With hybrid DFT (HSE06), we obtain for BaPbTi2O6 (Amm2) a calculated band gap of 3.19 eV.
Calculations on Ruddlesden-Popper Sr2ZrO4 with an optimally tuned hybrid with spin-orbit coupling yield a calculated band gap of 5.54 eV.
With hybrid DFT (HSE06), we obtain for Pb7Ti8GeO32 (Fmm2) a calculated band gap of 2.72 eV.
Calculations on CaV2O6 (calcium metavanadate) (C2/m) with an optimally tuned hybrid yield a calculated band gap of 5.23 eV.
Calculations on Ag2CdSiS4 (I-42m) with HSEsol yield a calculated band gap of 2.07 eV. In the lab, Ag2CdSiS4 (Pmn21) shows a band gap of 2.56 eV (powder, diffuse reflectance).
With hybrid DFT (HSE06), we obtain for TiSn23Ge8Te32 (Cm) a calculated band gap of 0.35 eV.
With hybrid DFT (HSE06), we obtain for BaLaCuSe3 (Pnma) a calculated band gap of 1.66 eV.
With hybrid DFT (HSE06), we obtain for Mg2Ge3O8 (P63mc) a calculated band gap of 4.84 eV.
Calculations on Ba3GeO5 (I4/mcm) with hybrid DFT (HSE06) yield a calculated band gap of 4.58 eV.
With hybrid DFT (HSE06), we obtain for RbCu3Te2 (C2/m) a calculated band gap of 1.09 eV.
Calculations on spinel CdAl2S4 (Fd-3m) with hybrid DFT (HSE06) yield a calculated band gap of 3.54 eV. In experiments on CdAl2S4 (tetragonal, I-4), the band gap is 4.2 eV (approximate).
With hybrid DFT (HSE06), we obtain for Ca7Zr4NbO16 (Cm) a calculated band gap of 1.64 eV.
Calculations on SmTiGe (I4/mmm) (NM calculation) with DFT (r2SCAN) (remark: 4f levels left out) yield a calculated band gap of 0.00 eV.
Calculations on AcPt2Al (Pnma) with DFT (r2SCAN) yield a calculated band gap of 0.00 eV.
Calculations on TlBa8Ag7Te8F8 (I-4m2) with hybrid DFT (HSE06) yield a calculated band gap of 1.84 eV.
Calculations on Ba5SnMo4O18 (C2) with hybrid DFT (HSE06) yield a calculated band gap of 3.63 eV.
With r2SCAN+U, we obtain for Ca3ScGaSi3O12 (Ia-3) a calculated band gap of 5.06 eV.
Calculations on Sr2Mn2O5 (Pbam) with r2SCAN+rVV10 yield a calculated band gap of 1.64 eV.
With hybrid DFT (HSE06), we obtain for Sn2(BF4)F3 (P2_1/c) a calculated band gap of 5.59 eV.
Calculations on Gd4Zr3O12 (P-1) with hybrid DFT (HSE06) yield a calculated band gap of 5.77 eV.
With DFT (r2SCAN), we obtain for Bi2GeTe4 (R-3m) a calculated band gap of 0.97 eV. As measured, it has a band gap of 0.18 eV.
Calculations on NbV (Pm-3m) with DFT (r2SCAN) yield a calculated band gap of 0.00 eV.
With DD-r2SCANH with spin-orbit coupling, we obtain for corundum-type Mg4Nb2O9 a calculated band gap of 6.46 eV.
With r2SCAN+rVV10, we obtain for Rb2SrBr4 (Pbam) a calculated band gap of 4.79 eV.
With hybrid DFT (HSE06), we obtain for KNa2BN2 (I4/mmm) a calculated band gap of 3.09 eV.
With hybrid DFT (HSE06), we obtain for NdTa3O9 (P2_1/m) (remark: 4f levels left out) a calculated band gap of 4.81 eV.
With hybrid DFT (HSE06), we obtain for ordered Cd0.125Zn0.875O (Cm) a calculated band gap of 2.22 eV.
Calculations on ZnBeO2 (Pna2_1) with hybrid DFT (HSE06) yield a calculated band gap of 4.79 eV.
Calculations on CrGe3S8F48 (C2/m) with hybrid DFT (HSE06) yield a calculated band gap of 3.43 eV.
Calculations on LiCuIn2Te4 (I-4) with DFT (r2SCAN) yield a calculated band gap of 1.01 eV.
Calculations on defect chalcopyrite zinc gallium sulfide with DD-r2SCANH with spin-orbit coupling yield a calculated band gap of 4.06 eV.
With r2SCAN+rVV10, we obtain for Ba2ZrSe2S2 (I4/mmm) a calculated band gap of 0.73 eV.